Formula  Symmetry  Theory  Remark  Maximum zone-center phonon frequency (no LO-TO splitting) [cm-1]  experiment
simmonsite AlLiNa2F6  -  DFT (r2SCAN)  without LO-TO splitting  642  -
SnBaRb2F6  R3  DFT (r2SCAN)  without LO-TO splitting  382  -
MgTiF6  Fm-3m  DFT (r2SCAN)  without LO-TO splitting  681  -
delafossite copper gallium oxide  R-3m  DFT (r2SCAN)  without LO-TO splitting  726  highest zone-centre phonon 729 cm⁻¹ (rhombohedral delafossite, Raman spectroscopy)